Compound & Space group & Case & experiment & Theory & Remark & Result \\
\hline
Ti$_2$Cl$_3$I$_3$ & Pm & +2.25% uniaxial strain along [010], other dimensions held & - & PBE+D3(BJ) & - & highest spin moment of any atom 0.000 Bohr magnetons; ΔE vs. the undeformed cell 2.164 meV per atom; uniaxial normal stress (compression negative) 1.258 GPa \\
SrMn$_2$As$_2$ & P$\bar{3}$m1 & -1.6% biaxial strain in the (0001) plane & unstrained SrMn2As2 (trigonal CaAl2Si2-type, P-3m1): ordered moment 3.6 μB (for Mn, neutron diffraction) & BLYP & - & highest spin moment of any atom 3.830 Bohr magnetons \\
gadolinium mononitride & Fm$\bar{3}$m & -1% biaxial strain in the (110) plane & GdN (Fm-3m): ordered moment 7 μB (film, 79.4 nm, for Gd, SQUID saturation magnetisation) & r2SCAN+D3(BJ) & - & highest spin moment of any atom 6.790 Bohr magnetons \\
Ruddlesden–Popper Sr$_3$Co$_2$O$_5$Cl$_2$ & - & +0.75% uniaxial strain along [110] & - & PBE+D3(BJ) & doubtful & highest spin moment of any atom 1.301 Bohr magnetons \\
Y$_5$Co$_2$Al$_2$ & Pbam & - & - & GGA-PBE & - & highest spin moment of any atom 0.380 Bohr magnetons \\
Ba$_4$AlFeNb$_2$O$_{12}$ & Amm2 & +4.5% uniaxial strain along [010], other dimensions held & - & HSE & - & highest spin moment of any atom 4.192 Bohr magnetons \\
EuAu$_3$Ge & P4/nmm & - & - & PBE+U & - & highest spin moment of any atom 6.740 Bohr magnetons \\
Os$_2$Fe$_3$C & P4$_1$2$_1$2 & - & - & GGA-PBE & - & highest spin moment of any atom 1.860 Bohr magnetons \\
TiCo$_6$Ge$_6$ & P6/mmm & - & - & GGA-PBE & - & highest spin moment of any atom 0.000 Bohr magnetons \\
chromium sulfur bromide & Pmmn & at 4 GPa & CrSBr (orthorhombic FeOCl-type, Pmmn) at ambient pressure: ordered moment 3.09 μB (for Cr, 1.8 K, neutron powder diffraction) & HSEsol & - & highest spin moment of any atom 3.070 Bohr magnetons \\
Ag$_4$CoNi$_3$O$_8$ & C2/m & - & - & PBE+U & - & highest spin moment of any atom 1.700 Bohr magnetons \\
SbFeO$_2$F$_2$ & C2/c & at 4 GPa & - & r²SCAN & - & highest spin moment of any atom 4.154 Bohr magnetons \\
TlCo2NaO4 & #12 & - & - & PBE+U & - & highest spin moment of any atom 2.710 Bohr magnetons \\
rutile FeF2 & P42/mnm & -1% biaxial strain in the (001) plane & unstrained FeF2 (P42/mnm): ordered moment 4.05 μB (for Fe, at a low temperature) & rSCAN & - & highest spin moment of any atom 3.420 Bohr magnetons \\
CoPdPbBi & Amm2 & - & - & GGA-PBE & - & highest spin moment of any atom 1.310 Bohr magnetons \\
HfTi$_2$VO$_8$ & Cmmm & - & - & r²SCAN & - & highest spin moment of any atom 0.963 Bohr magnetons \\
La2VAlO6 & P4/mmm & - & - & GGA-PBEsol & doubtful & highest spin moment of any atom 1.410 Bohr magnetons \\
Mn2ZrTiO6 & R3 & - & - & mBJ & - & highest spin moment of any atom 4.551 Bohr magnetons \\
Ba2TiVS6 & P-3m1 & +2% biaxial strain in the (0001) plane & - & GGA-PBE & - & highest spin moment of any atom 0.097 Bohr magnetons; ΔE vs. the undeformed cell 5.205 meV per atom; avg. in-plane stress (+ = tension) 1.857 GPa \\
Ba$_2$ZrRuO$_6$ & C2/m & - & - & revTPSS & - & highest spin moment of any atom 1.444 Bohr magnetons \\
Co$_4$Hf$_4$Si$_7$ & I4/mmm & - & - & GGA-PBE & - & highest spin moment of any atom 0.000 Bohr magnetons \\
K$_2$NbVO$_6$ & P4/mmm & - & - & PBE+U & - & highest spin moment of any atom 0.000 Bohr magnetons \\
τ-Ni$_{21}$Al$_2$B$_6$ & - & - & - & GGA-PBE & - & highest spin moment of any atom 0.000 Bohr magnetons \\
VWSe4 & P-6m2 & - & - & r²SCAN & - & highest spin moment of any atom 1.061 Bohr magnetons \\